Benchmark for NaCeO2 (I41/amd)

Lattice constant c. Calculations give 11.12 Å with PBE. In the lab it is 11.043 Å (1.5 K, neutron powder diffraction).

Lattice constant a. Calculations give 4.777 Å with PBE. Experiment gives 4.779 Å (1.5 K, neutron powder diffraction).